Q: What does r2SCAN meta-GGA give for CoTi$_2$S$_4$(001) surface (space group C2/m) (15.3 Å thick film)?
A: The surface energy is 1.7 J/m².

Q: What does PBEsol+SOC give for GdTe2 (space group P4/nmm) (remark: doubtful)?
A: The density of states within about 0.4 eV of the Fermi level is 1.050 states/eV per atom.

Q: What does HSE06 hybrid DFT give for Co5Cu2 (space group C2/m)?
A: The net magnetic moment is 1.4 μB per atom.

Q: What does SCAN+rVV10 give for an In-on-Si substitution (In$_{Si}$) in SiBiSe$_3$ (space group R$\bar{3}$) (1 of 6 replaced) (remark: doubtful)?
A: The net spin moment of the cell is 0.126 μB and the largest spin moment on one atom is 0.011 μB.

Task: estimate the GGA-PBEsol result for RhAsTe (space group P21/c).
Answer: density of states within about 0.4 eV of the Fermi level 0.157 states/eV per atom, shear modulus (Hill average) 68.11 GPa, Young's modulus (Hill average) 174.0 GPa, Poisson's ratio (Hill average) 0.277, longitudinal speed of sound in a polycrystal 5.132 km/s and transverse speed of sound in a polycrystal 2.849 km/s

Q: What does AK13 give for monoclinic scandium sesquioxide?
A: The calculated widest gap near the Fermi level is 4.186 eV and the calculated gap between filled and empty levels is 4.186 eV.
Experiment gives Sc2O3 (Ia-3) a band gap of 6.3 eV.

Q: What does vdW-DF2 give for MoPt$_5$Cu$_4$(110) surface (space group P4/mmm) (7.8 Å thick film)?
A: The work function is 5.4 eV.

Task: estimate the r2SCAN meta-GGA result for Cs$_2$ZrCl$_4$Br$_2$ (space group C2/m).
Answer: lattice constant a 12.99 Å, lattice constant b 7.448 Å and lattice constant c 6.184 Å

Q: What does DFT-LDA give for a neutral As antisite on the In site (As$_{In}$) (site 5 of 5) in In$_5$AlAs$_6$ (space group P3m1) (36-atom cell, μ$_i$ = μ$_i$(pure element)) (remark: doubtful: it includes the strain energy of another functional's geometry)?
A: The formation energy is 1.7 eV.

Task: estimate the PET-MAD-S 1.6 (machine-learned potential) result for Li substituting for Pb (site 4 of 7) in Pb7S3SeTe3 (space group Cm) (1 in 21).
Answer: substitution energy -1.0 eV

Task: estimate the MACE-MPA-0+D3(BJ) (machine-learned potential) result for a Te-on-Se substitution (Te$_{Se}$) (site 2 of 2) in selenium monosulfide (space group P2$_1$2$_1$2$_1$) (1 of 16 replaced).
Answer: substitution energy 0.1 eV

Task: estimate the PET-MAD-S 1.6 (machine-learned potential) result for a neutral P vacancy defect (v$_{P}$) (next to 3 Al and 1 Ga) in GaAl$_3$P$_2$As$_2$ (space group R3m) (32-atom cell, μ$_i$ = μ$_i$(pure element)).
Answer: formation energy 4.3 eV